Task: estimate the PBEsol result for Al3AsP2 (Cc).
Answer: formation energy -0.5 eV atom⁻¹

Q: What does PBEsol give for a (1 1 0)-oriented surface of Ti2FePtSb2 (I-42d) (slab thickness = 6.4 Å)?
A: The ionization potential (IP) is 4.4 eV.

Q: What does SOGGA give for Hg6Zn3Cd3Se4Te8 (C2) (remark: doubtful: it includes the strain energy of another functional's geometry)?
A: The formation energy is -0.3 eV atom⁻¹.

Q: What does rev-vdW-DF2 give for Ta5S8 (C2/m)?
A: The DOS within ~0.4 eV of EF is 0.357 states/eV per atom.

Q: What does SCAN+rVV10 give for a (11-20)-oriented surface of SrHfP2 (R3m) (slab thickness = 11.5 Å)?
A: The electron affinity χ is 3.3 eV.

Task: estimate the MS-PBEl result for a neutral Ag-on-Pd antisite (AgPd) in β-Mn-type Pd3Ag2S (24-atom supercell, referenced to the pure elements) (remark: doubtful: it includes the strain energy of another functional's geometry).
Answer: E_f 0.8 eV

Q: What does PBEsol give for a (0 1 0)-oriented surface of CoPS (Pmn2_1) (slab thickness = 13.1 Å)?
A: The specific surface energy is 1.7 J m-2.

Q: What does SevenNet-l3i5 (machine-learned potential) give for a neutral Li interstitial in In6AlP6As (R3m) (42-atom cell, from the pure elements)?
A: The E_f is -0.5 eV.

Task: estimate the r2SCAN result for In4Al3P5Sb2 (Cm).
Answer: calculated largest gap near EF 0.927 eV and calculated energy of the lowest unoccupied state relative to the highest occupied state 0.927 eV

Q: What does r2SCAN give for ZrPdGe (Pnma)?
A: The a is 6.705 Å, the b-axis length is 3.965 Å, the lattice parameter c is 7.734 Å, the density ρ is 8.731 g/cc, the average distance from each atom to its closest neighbor is 2.623 Å and the minimum distance between any two atoms is 2.544 Å.
In the lab, ZrPdGe (Pnma) shows a = 6.677, b = 3.954, c = 7.702 Å (quoted from experiment, on the paper's own axes).

Q: What does r²SCAN+D3(BJ) give for Pd2AuCu2 (Cmcm)?
A: The cell volume per atom is 14 Å3/atom.

Task: estimate the PBEsol result for Cd on the Ge site (CdGe) in spinel Mg2GeO4 (substitution level 1/8).
Answer: total magnetic moment per cell 2 Bohr magnetons and maximum local spin moment 0.278 Bohr magnetons